Simulation summary

CsNaNiF₄ (#107)
functional: DFT (PBEsol)
magnetic moment: 0.29 μB per atom

MgCu₂O₄ (#227)
functional: DFT (PBE)
magnetic moment: 0.56 μB per atom

CsCuCl₃ (#194)
functional: r2SCAN meta-GGA
magnetic moment: 0.20 μB per atom

FeOCl, isolated sheet
functional: DFT (PBEsol)
remark: not the ground state
magnetic moment: 1.31 μB per atom

CoAl (R-3m), +0.75% uniaxial strain along [11-20]
functional: DFT-LDA
magnetic moment: 0.24 μB per atom

AgCuMn₂As₂ (#6), under uniaxial strain of +1.5% in the [100] direction
functional: DFT (PBE)
magnetic moment: 0.00 μB per atom

PdNi₃ (#65), under uniaxial strain of +1% in the [001] direction
functional: r2SCAN meta-GGA
magnetic moment: 0.66 μB per atom
experiment: unstrained Ni0.75Pd0.25 (alloy, Fm-3m): saturation moment per atom = 0.59 μB

ramsdellite MnO₂, biaxial ε_∥ = +3%, (001) plane
functional: PBE+U
magnetic moment: 0.00 μB per atom

CoAg (#194), ferromagnetic configuration
functional: DFT (PBE)
magnetic moment: 0.90 μB per atom

Sr₂TiRuO₆ (#123), +1.5% shear, axes [100] and [001]
functional: DFT-LDA
magnetic moment: 0.00 μB per atom

W3FeNi2B (Fd-3m)
functional: DFT (PBE)
magnetic moment: 0.20 μB per atom

Mn₂GaAl (#47), ↑↓↑↓ spin stacking of (010) planes
functional: DFT (PBE)
magnetic moment: 0.00 μB per atom

TaTi4N5 (P-6m2)
functional: DFT (PBEsol)
remark: doubtful
magnetic moment: 0.16 μB per atom

CrVS₄ (#10), biaxial ε_∥ = -1.5%, (001) plane
functional: PBE+D3(BJ)
magnetic moment: 0.00 μB per atom

MnFe₂Co (#65), biaxial ε_∥ = +1.5%, (100) plane
functional: rVV10
magnetic moment: 1.74 μB per atom

CaRuO₃ (#140)
functional: revPBE
magnetic moment: 0.08 μB per atom

BiRuAl₂O₆ (#146), P = 5 GPa
functional: WC
magnetic moment: 0.10 μB per atom

rock salt CeSb, biaxial ε_∥ = +2%, (001) plane
functional: DFT (PBE)
magnetic moment: 0.41 μB per atom
experiment: unstrained CeSb (field-aligned paramagnetic phase above the 1/3 plateau, Fm-3m): saturation moment per atom = 1 μB (single crystal, SQUID magnetometry)

Mg₃Y₁₆Ni₄Al (#160)
functional: DFT (PBE)
magnetic moment: 0.00 μB per atom

HfMoSe₄ (#10), constrained to the HfVSe₄ lattice
functional: PBE+D3(BJ)
magnetic moment: 0.05 μB per atom

BiMn₂VO₇ (#8)
functional: WC
magnetic moment: 0.73 μB per atom

CoO (#166)
functional: DFT (PBEsol)
magnetic moment: 0.00 μB per atom

Fe₂CoCu (#10)
functional: DFT (PBEsol)
magnetic moment: 1.67 μB per atom

LaCrGe₃ (#194), biaxial ε_∥ = +3%, (101̄0) plane
functional: r2SCAN meta-GGA
magnetic moment: 0.38 μB per atom
experiment: unstrained LaCrGe3 (hexagonal, P63/mmc): saturation moment per atom = 0.25 μB

Mg2Ni9O13 (C2/m)
functional: PBE+U
magnetic moment: 0.58 μB per atom

EuAgAs (#194)
functional: DFT (PBEsol)
magnetic moment: 2.33 μB per atom
experiment: saturation moment per atom = 2.217 μB (single crystal, in a saturating field, in the basal plane, 2 K, dc magnetization at 9 T)

MnFe₂Ge (#166), biaxial ε_∥ = +1.5%, (0001) plane
functional: DFT (PBE)
remark: doubtful
magnetic moment: 0.00 μB per atom
experiment: unstrained MnFe2Ge (alloy, P63/mmc): saturation moment per atom = 1.275 μB (10 K, SQUID magnetometry up to 5 T)

NbCoB₂ (#62)
functional: DFT (PBE)
magnetic moment: 0.00 μB per atom

CdMnSe₂ (#160)
functional: BLYP
remark: not the ground state
magnetic moment: 1.25 μB per atom

corundum V₂O₃ (#167), under uniaxial strain of -1.2% in the [0001] direction
functional: r²SCAN+rVV10
magnetic moment: 0.80 μB per atom

MnFe₄B₂P (#140), (100) biaxial strain, ε_∥ = -4.5%, ε_⊥ = 0
functional: DFT-LDA
magnetic moment: 0.41 μB per atom
experiment: unstrained MnFe4B2P (alloy, tetragonal Cr5B3 type, I4/mcm): saturation moment per atom = 0.9387 μB (5 K, SQUID magnetometry)

TiWCo₄ (#216)
functional: DFT (PBE)
magnetic moment: 0.26 μB per atom